Calculated properties

At the DFT (PBEsol) level, HfTiN2 in P4/mmm (1 + 1 superlattice) shows a formation energy per atom of -1.9 eV atom⁻¹. As measured, ZnO (F-43m) has a = 4.47 Å (zinc-blende). As measured, ZnO (zincite, P63mc) has a density of 5.68 g/cm³ (from specific gravity). According to DFT (PBEsol), ZnO in F-43m has a lattice parameter a of 4.551 Å, a calculated density of 5.736 g/cm3, a mean NN distance of 1.971 Å, a shortest Zn–neighbor distance in the first coordination shell of 1.971 Å and a maximum distance from Zn to its first-shell neighbors of 1.971 Å. According to PET-OMat-S+D3(BJ) (machine-learned potential), Ga4PAsSb2 in I-42m has a min. optical phonon freq. at Γ (imag. as negative) of 63.65 cm^-1. According to DFT (PBE), InScAl2N4 in R-3m has an average electron effective mass of 0.48 m_e. According to DFT (PBEsol), Ga2InP3 in P3m1 has a calculated minimum direct band gap of 0.936 eV. Measurements on CuCl (γ) find a band gap of 3.39 eV (0 K, direct). According to r2SCAN0, wurtzite cuprous chloride in P63mc has a calculated E_gap of 3.4 eV. In experiments on Ni2B (I4/mcm), the resistivity is 14 μΩ cm (298 K). At the DFT (PBEsol) level, dinickel boride (Ni2B) in I4/mcm shows a phonon-induced electrical resistivity parallel to the basal plane at room temperature of 9.709 μΩ·cm, a ρ_ph(300 K) along c of 6.176 μΩ·cm, a λ_ep of 0.198 and an electronic MFP λ_e (T = 300 K) of 10.93 nm. At the SCAN level, Ru2PtNi in P-6m2 shows a V/N of 13 Å³/atom. At the r2SCAN meta-GGA level, cubic boron arsenide in F-43m (-3% biaxial strain in the (001) plane) shows an average electron effective mass of 0.28 m_e. At the DFT (PBE) level, B1 magnesium selenide (-1.5% uniaxial strain along [110]) shows a V/N of 21 Å³/atom. According to WC, 4H-Ge in P63/mmc (started as P63/mmc) (remark: doubtful: it includes the strain energy of another functional's geometry) has a relative energy ΔE vs. the lonsdaleite-type polymorph of -7.58 meV/atom. At the r2SCAN meta-GGA level, In3P2As in I-4m2 shows a formation energy per atom of -0.4 eV atom⁻¹. At the PBE+SOC level, rutile stannic oxide in P42/mnm shows a m_h* (harmonic average over directions) of 1.427 m_e. In the lab, Ti (P63/mmc) shows a C44 of 47 GPa (hcp alpha, single crystal, ultrasonic), a Poisson's ratio of 0.32 (commercially pure), a longitudinal speed of sound of 6.16 km/s (polycrystal), a transverse speed of sound of 3125 m/s (298 K) and a Debye temperature of 420 K (compiled low-temperature limit). At the PET-OMAD-S (machine-learned potential) level, alpha-titanium in P63/mmc shows a C44 of 41.94 GPa, a Poisson's ratio ν_H in the Hill approximation of 0.309, an isotropic aggregate V_P of 6.020 km/s, a shear sound speed (polycrystalline) of 3.168 km/s and a Debye temperature from elastic wave velocities of 412.5 K. According to DFT (PBE), Al3P2As in I-4m2 (on the lattice of Ga3P2As) has a m_h* (harmonic average over directions) of 0.318 m_e. At the DFT-LDA level, AgAl4 in I4/m shows a calculated E_gap of 0.0 eV. Experimentally, unstrained BP (F-43m) has a volume of 11.77 Å³/atom (diffraction). According to GFN1-xTB (tight binding), zinc-blende boron phosphide in F-43m (-1% uniaxial strain along [110]) has a V/N of 12 Å³/atom. In the lab, unstrained AlAs (cubic, F-43m) shows a band gap of 2.16 eV (indirect). According to GW (G₀W₀@PBE), zinc-blende AlAs in F-43m (+0.5% uniaxial strain along [111]) has a calculated E_gap of 2.0 eV. According to SevenNet-0 (machine-learned potential), Co3NiAl4 in Im-3m has a formation energy per atom of -0.6 eV atom⁻¹. At the r2SCAN meta-GGA level, WMoCAl in P3m1 shows a phonon-induced electrical resistivity parallel to the basal plane at room temperature of 29.58 μΩ·cm, a ρ_ph(300 K) along c of 90.60 μΩ·cm, a λ_ep of 0.722 and an electronic MFP λ_e (T = 300 K) of 4.058 nm. According to SevenNet-l3i5 (machine-learned potential), CuRu3 in P4/mmm has a min. optical phonon freq. at Γ (imag. as negative) of 105.5 cm^-1. At the DFT (PBEsol) level, B2 PdCu in Pm-3m (+2% uniaxial strain along [110]) shows an average electron speed at the Fermi level of 3.634 10⁵ m/s, a Drude plasma energy ħω_p averaged over directions of 5.942 eV, a direction-averaged ρλ of 8.632 10⁻¹⁶ Ω m², a strain energy of 2.255 meV/atom and a σ_uniaxial (tensile > 0) of 2.725 GPa. At the revPBE level, L12 Pt3Sn in Pm-3m (at 2 GPa) shows an average DOS within approximately ±0.2 eV of the Fermi level of 0.288 states/eV per atom and an average electron speed at the Fermi level of 3.155 10⁵ m/s. According to DFT (PBEsol), niobium monoxide (NbO) in Pm-3m has a bulk modulus K of 265 GPa.